SevenNet-l3i5 (machine-learned potential) run on KNp2S6 (space group Immm) finished: lowest zone-center optical phonon frequency (negative if imaginary) = 49.34 cm⁻¹
r2SCAN run on AlInS2 (space group R-3m), at the lattice parameters of ScInS2 finished: isotropic shear modulus μ (Hill approximation) = 18.75 GPa, Hill Young's modulus EH = 48.61 GPa, elastic stiffness c11 = 67.28 GPa, elastic stiffness c12 = 30.36 GPa, elastic stiffness c13 = 20.22 GPa, elastic stiffness c33 = 81.25 GPa
PET-MAD-S 1.6 (machine-learned potential) run on MoTe2 (space group C2/m) (remark: doubtful: it includes the strain energy of another functional's geometry) finished: E_f = -0.30 eV per atom; vs observed: MoTe2 (P21/m): formation enthalpy -84 kJ/mol (powder, 298.15 K, quoted from O'Hare and Hope)
EAM (force field) run on FeCoPt (space group P6_3/mmc) finished: cell volume per atom = 11.8 Å3/atom
PBEsol run on HfZr2S6 (space group P-3m1) finished: cell volume per atom = 18.3 Å3/atom
r2SCAN run on Sr2CuMn3P4 (space group P-4m2) finished: volumetric mass density = 4.616 g cm⁻³, mean nearest-neighbour (NN) spacing = 2.641 Å, lattice parameter along the a axis = 4.438 Å, c-axis lattice parameter = 9.633 Å, mean first-shell distance ⟨R⟩ for the Mn site = 2.484 Å
LDA run on V2In (space group Cmcm) finished: Debye temperature from elastic constants = 388.3 K
r²SCAN+D3(BJ) run on Hf2Sn3S2Se8 (space group P3m1) finished: effective mass of electrons = 0.54 m0
r2SCAN run on BaMgCu2P2 (space group P-3m1), -3% biaxial strain in the (10-10) plane finished: cell volume per atom = 18.0 Å3/atom
HSE06 run on AgCdSeF (space group P4/nmm), on the lattice of AgPbSeF finished: density of states within about 0.2 eV of the Fermi energy = 0.129 states/eV per atom
r2SCAN run on Ba2Co3P3 (space group Immm) finished: cell volume per atom = 20.8 Å3/atom
r²SCANh run on cubic CaSiO3 perovskite (space group Pm-3m), biaxial ε∥ = -1.5%, (001) plane finished: cell volume per atom = 8.9 Å3/atom; vs observed: unstrained CaSiO3 (P-1): volume 13.36 Å³/atom (diffraction)
PBEsol run on SnW3Se5Te3 (space group P3m1), at the lattice parameters of VW3Se5Te3 finished: density of states within about 0.4 eV of the Fermi energy = 0.516 states/eV per atom
optB88-vdW run on MgGeBi2 (space group P4/mmm), at the lattice parameters of MgSnBi2 (remark: doubtful) finished: density of states within about 0.2 eV of the Fermi energy = 0.571 states/eV per atom, average Fermi velocity = 8.376 10⁵ m/s
SevenNet-0 (machine-learned potential) run on KBa2PtO6 (space group P4/mmm) finished: elastic stiffness c44 = 24.50 GPa, Poisson's ratio (Voigt–Reuss–Hill average) = 0.300, longitudinal wave speed cL in a polycrystal = 4.357 km/s, polycrystalline transverse sound velocity = 2.329 km/s, Debye temperature from elastic constants = 307.4 K
B3LYP run on Ge2As2Te5 (space group P-3m1) finished: calculated E_gap = 1.02 eV
LDA run on AlGeTaO6 (space group P4_2nm) finished: calculated E_gap = 1.93 eV
HSE06 run on SiTe2 (space group P6_3/mmc) (remark: doubtful: it includes the strain energy of another functional's geometry) finished: E − E_1T = 272.8 meV/atom
LDA run on cubic CdSe (space group F-43m) finished: cell volume per atom = 27.1 Å3/atom; vs observed: CdSe (P63mc): volume 28.05 Å³/atom (diffraction)
AM05 run on TiIr2Ga (space group Fm-3m) finished: density of states within about 0.2 eV of the Fermi energy = 1.316 states/eV per atom, average Fermi velocity = 1.840 10⁵ m/s
r2SCAN run on NbCo4Ti5 (space group P4/mmm), pressure: 9 GPa finished: magnetic moment = 0.33 μB per atom
SevenNet-l3i5 (machine-learned potential) run on SrLaCd2Si2 (space group Pmma) finished: lowest zone-center optical phonon frequency (negative if imaginary) = -26.52 cm⁻¹
PET-OMat-S+D3(BJ) (machine-learned potential) run on C10H10Cl2CdN6O2 (space group P-1) finished: cell volume per atom = 10.8 Å3/atom
r²SCAN+rVV10 run on GaBN2 (space group Aem2) finished: E_f = -0.77 eV per atom